First-principles data

the study of doping limits (r2SCAN+rVV10, against HSE06's band edges) predicts that Ge₄Se₃S (R-3m, no. 166) has a p-type Fermi level limit above E_v of -0.99 eV and an n-type Fermi-level limit below E_C of 0.47 eV.

r²SCAN gives the Na₂MgO₂(110) surface (Immm, no. 71) a surface energy of 0.5 J/m2.

r2SCAN+U gives NiV2O6 (P2/m) a volume per atom of 12 Å³ per atom. When NiV2O6 (P-1) is measured, the volume is 10.88 Å³/atom (diffraction).

r2SCAN+U+rVV10 predicts that Cu2O (C2/m) has a formation energy ΔE_cp relative to the most competing phases of 48 meV/atom.

r²SCAN predicts that Ca₂ZrO₄ (Pbam, no. 55) has a crystallographic density D_x of 4.23 g/cm³, a formation energy ΔE_cp relative to the most competing phases of -7 meV/atom and an atomisation energy per atom of 6.52 eV per atom.

r²SCAN gives W₃Ni₂Ir₃ (Amm2, no. 38) a bulk modulus K of 329 GPa.

r2SCAN+rVV10 gives Hf₂N₂Te (P-3m1, no. 164) a crystallographic density D_x of 10.51 g/cm³, a formation energy ΔE_cp relative to the most competing phases of -30 meV/atom, an atomisation energy per atom of 6.78 eV per atom and a density of states at the Fermi level of 0.09 per eV per atom.

NEVPT2 predicts that Zn₃₈PdO₄₀ (P3m1, no. 156) has a Ni²⁺ ³A_2 → ³T_2 transition energy of 0.86 eV, a position of the ³A_2(³F) → ³T_1(³F) band of Ni²⁺ of 1.47 eV and a Ni(II) ³T1(P) d–d band energy of 3.12 eV.

HSE predicts that chromium arsenate (CrAsO₄) (Pnma, no. 62) has an E_f of -1.7 eV per atom. When CrAsO4 (phase not stated) is measured, the formation enthalpy is -1062.1 kJ/mol (298.15 K).

r2SCAN+rVV10 gives K₂Zn₅Te₆ (P-4m2, no. 115) a crystallographic density D_x of 5.06 g/cm³, a formation energy ΔE_cp relative to the most competing phases of 55 meV/atom and an atomisation energy per atom of 2.61 eV per atom.

r2SCAN+U gives Ge2MoO6 (P42/mnm) a crystallographic density D_x of 6.19 g/cm³ and a formation energy ΔE_cp relative to the most competing phases of 34 meV/atom.

r2SCAN+rVV10 gives BeSnP2 (I-42d) a volume per atom of 20 Å³ per atom.

r²SCAN gives the Sr₃Al₁₀Si₂(118) surface (I4/mmm, no. 139) a surface energy of 0.8 J/m2.

r2SCAN+rVV10 gives Na2Cd3(PO4)2F2 (P21/c) (no spin) a crystallographic density D_x of 4.46 g/cm³ and an atomisation energy per atom of 4.48 eV per atom.

r²SCAN predicts that Gd₆AcSc₇O₁₄ (R-3, no. 148) has a crystallographic density D_x of 5.67 g/cm³, a formation energy ΔE_cp relative to the most competing phases of 122 meV/atom and an atomisation energy per atom of 6.48 eV per atom.

r²SCAN gives the (001) surface of Co3Ni2Pt (C2) a surface energy of 1.7 J/m2.

PBE0 gives Y5AlSi6O21 (P1) a total magnetic moment per atom of 0.0 Bohr magnetons per atom.

r²SCAN predicts that Zr₂MoAl₃ (P6₃/mmc, no. 194) has an average energy of a set of vacancies of 2.49 eV.

r2SCAN+rVV10 gives the (11-1) surface of LiBiIn4Al4F30 (P-1) (remark: about 0.4 eV more on a face of like energy) an ionization potential (semilocal DFT) of 10.13 eV and a semi-local DFT electron affinity (EA) of 7.57 eV.

r²SCAN gives CuBO2 (Fddd) a total magnetic moment per atom of 0.0 Bohr magnetons per atom.

r²SCAN predicts that parawollastonite (calcium metasilicate) has a total magnetic moment per atom of 0.0 Bohr magnetons per atom.

the study of a defect (r2SCAN+rVV10, against HSE06's band edges) gives the point defect Hᵢ in CdZnTe₂ (I-42d, no. 122) a defect formation energy (DFE) with E_F at the center of the band gap, under defect-favoring growth conditions of 2.11 eV.

HSE predicts that Y₂TeO₆ (P4₂/mnm, no. 136) has a computed band gap of 4.8 eV.

r²SCAN predicts that niobium(III) oxide (Nb₂O₃) (R-3, no. 148) has an E_f of -2.6 eV per atom.